According to DFT-PBE, orthorhombic Sr₂MnO₃ (Immm) has a total magnetic moment per atom of 0.58 μB per atom.

At the DFT-PBEsol level, FeB-type YCu (Pnma) shows an electronic DOS in a window of about ±0.2 eV centered on the Fermi energy of 0.686 states/eV per atom.

According to DFT-PBEsol, rhombohedral Sr₂STe (R3̄m) has a density of 4.463 g cm⁻³, a mean distance to the closest neighbouring atom of 3.099 Å, a lattice constant a of 4.434 Å, a length of lattice vector c of 21.96 Å and an average distance from the Sr site to its 6 nearest neighbors of 3.150 Å.

According to SevenNet-l3i5 (machine-learned potential), ScNbMo2Fe2 (Imm2) (+1% uniaxial strain along [010], other dimensions held) has a total energy per atom referenced to zero strain of 1.056 meV atom⁻¹ and a uniaxial stress σ (positive in tension) of 2.174 GPa.

At the DFT-PBEsol level, monoclinic CdMnTe₂ (Cm) (+1.5% uniaxial strain parallel to [100]) shows a volume of 31.6 A^3/atom.

According to DFT-PBE, tetragonal Pb₃ZrTi₂O₉ (P4mm) (+2.4% uniaxial strain parallel to [001]) has an electron band mass of 1.02 m_0.

According to PET-OMAD-S+D3(BJ) (machine-learned potential), monoclinic InGa₃N₄ (Cm) (biaxially strained by +3% in the (100) plane) has a total energy per atom referenced to zero strain of 23.24 meV atom⁻¹ and an average in-plane normal stress (+ tensile, − compressive) of 9.653 GPa.

According to MS2, BaFe2PbO6 (P4/mmm) has a calculated electronic band gap of 0.00 eV.

According to MACE-MPA-0 (machine-learned potential), orthorhombic Ba₂TiSnO₆ (Pmm2) has a volume of 14.0 A^3/atom.

At the DFT-PBEsol level, β-Si₃N₄ (under an applied pressure of 9 GPa) shows a lattice constant a of 7.536 Å, a length of lattice vector c of 2.880 Å, a density of 3.289 g cm⁻³, a mean distance to the closest neighbouring atom of 1.717 Å, a shortest Si–X distance (X in the first shell) of 1.715 Å and a longest Si–X distance (X = first-shell neighbor) of 1.723 Å. In experiments on Si3N4 (P63/m) at ambient pressure, a = 7.601, c = 2.906 Å (200 K, diffraction) and the density is 3.2 g/cm³ (ceramic, hot-pressed, >95% Si3N4).

According to DFT-PBEsol, trigonal ScInAl₂N₄ (P3m1) has a Θ_D (elastic) of 541.0 K.

At the PET-OMAD-S+D3(BJ) (machine-learned potential) level, trigonal Hf₄ZrS₂Se₈ (P3̄m1) (under an applied pressure of 1.5 GPa) shows a volume of 21.4 A^3/atom.